Formula; Space group; System; measured; Theory; Remark; Result
Ba3TaRu2O9; P4/mmm; -; -; DFT (PBE); not the ground state; "density ρ 7.670 g cm⁻³; ⟨dNN⟩ 2.170 Å; unit cell dimension a 4.068 Å; unit-cell parameter c 12.29 Å; average Ru-site bond length (6 nearest neighbors) 2.051 Å"
Ga2Al2N3Sb; Pm; -; -; DFT (PBEsol); -; ΔHf -0.47 eV per atom
MgLaYO4; I4mm; P = 4 GPa; -; DFT-LDA; -; atomic volume 12.1 A^3/atom
Bi2Te3; -; sheet; -; PW91; without LO-TO splitting; highest optical phonon frequency at Γ 144 cm^-1
HgPSe3; C2/m; -; HgPSe3 (C2/c): volume = 25.06 Å³/atom (diffraction); PBE+D3(BJ); -; atomic volume 25.1 A^3/atom
In4GaBAs6; Cm; -; -; DFT-LDA; -; calculated bandgap energy 0.00 eV
Sb2TaNbS8; -; atomically thin sheet; -; DFT (PBE); without LO-TO splitting; highest optical phonon frequency at Γ 335 cm^-1
Hf2GeNbO8; Amm2; -; -; DFT (PBE); doubtful: it includes the strain energy of another functional's geometry; ΔHf -2.69 eV per atom
Ru3CoAl6; P3m1; -; -; DFT (PBE); -; density of states N(E) averaged over approximately EF ± 0.2 eV 0.507 states/eV per atom
CdCu3SnSiO8; R3m; -; -; r²SCAN+D3(BJ)-ATM; -; largest local spin magnetic moment μ_spin 0.678 μB
Pb2ZrHfO6; P4mm; -; -; DFT (PBE); -; atomic volume 14.7 A^3/atom
YLuSi2O7; C2; -; -; MACE-MPA-0+D3(BJ) (machine-learned potential); without LO-TO splitting; highest optical phonon frequency at Γ 1051 cm^-1